BC8N (space group No. 9) / DFT-r2SCAN / net magnetic moment 0.0 μB per atom
iron sesquioxide (space group No. 2) / r2SCAN+U / net magnetic moment 0.5 μB per atom [observed: Fe2O3 (maghemite): saturation moment per atom 0.476 μB (powder)]
MgPNS2 (space group No. 88) / r2SCAN+rVV10 / net magnetic moment 0.0 μB per atom
NdHfAl2 (space group R-3m) / DFT-r2SCAN (remark: 4f moments left out) / net magnetic moment 0.0 μB per atom
ScTiSbO6 (space group No. 182) / r2SCAN+rVV10 / net magnetic moment 0.0 μB per atom
zincblende cobalt monoselenide / r2SCAN+rVV10 / net magnetic moment 0.0 μB per atom
Ni3AlSn (space group No. 164) / DFT-r2SCAN / net magnetic moment 0.0 μB per atom
Y2FeMoO6 (space group No. 14) / r2SCAN+U / net magnetic moment 0.2 μB per atom
Ca3MoO5 (space group C2/c) / DFT-r2SCAN / net magnetic moment 0.0 μB per atom
NbV4Ga3 (space group No. 123) / DFT-r2SCAN / net magnetic moment 0.0 μB per atom
RuBe3 (space group Pm-3m) / DFT-r2SCAN / net magnetic moment 0.0 μB per atom
WB2O5 (space group No. 14) / r2SCAN+U / net magnetic moment 0.0 μB per atom
Ga2Ge2Te (space group I41/amd) / DFT-r2SCAN / net magnetic moment 0.0 μB per atom
TiAu2 (space group No. 139) / DFT-r2SCAN / net magnetic moment 0.0 μB per atom
iron monosilicide (space group No. 12) / DFT-r2SCAN / net magnetic moment 0.7 μB per atom [observed: FeSi (phase not stated): saturation moment per atom 0.1 μB (5 K, disordered alloy, per Fe atom, magnetisation measurements)]
Ti6Co2AuC6 (space group No. 67) / DFT-r2SCAN (remark: the magnetic order is undecided) / net magnetic moment 0.0 μB per atom
VSiO3 (space group No. 148) / r2SCAN+U / net magnetic moment 0.0 μB per atom
VFe (space group No. 140) / DFT-PBEsol / net magnetic moment 0.2 μB per atom [observed: VFe (Pm-3m): net moment 0.41 μB/atom (roughly)]
MgSnBi2 (space group P2/m) / r2SCAN+rVV10 / net magnetic moment 0.0 μB per atom
Fe3Co4Al (space group No. 127) / DFT-r2SCAN / net magnetic moment 1.9 μB per atom
MgInZrN3 (space group Imm2) / DFT-r2SCAN / net magnetic moment 0.0 μB per atom
Pd2Te (space group No. 40) / r2SCAN+rVV10 / net magnetic moment 0.0 μB per atom
SnIrTeSe6 (space group No. 148) / r2SCAN+rVV10 / net magnetic moment 0.0 μB per atom
Bi2Co2O5 (space group No. 29) / r2SCAN+U+rVV10 / net magnetic moment 0.0 μB per atom
CuSc2O4 (space group C2/c) / DFT-r2SCAN / net magnetic moment 0.0 μB per atom
Mg4NiO5 (space group No. 87) / DFT-r2SCAN / net magnetic moment 0.0 μB per atom
Sn2Si (space group No. 164) / DFT-r2SCAN / net magnetic moment 0.0 μB per atom
Ag3ScO3 (space group No. 11) / r2SCAN+rVV10 / net magnetic moment 0.0 μB per atom
Cs2SbCl6 (space group No. 141) / HSEsol / net magnetic moment 0.0 μB per atom
Ni7Ge (space group No. 225) / DFT-r2SCAN / net magnetic moment 0.5 μB per atom
NaAlTe2 (space group I222) / DFT-r2SCAN / net magnetic moment 0.0 μB per atom
NiCr2S4 (space group No. 12) / DFT-r2SCAN / net magnetic moment 0.0 μB per atom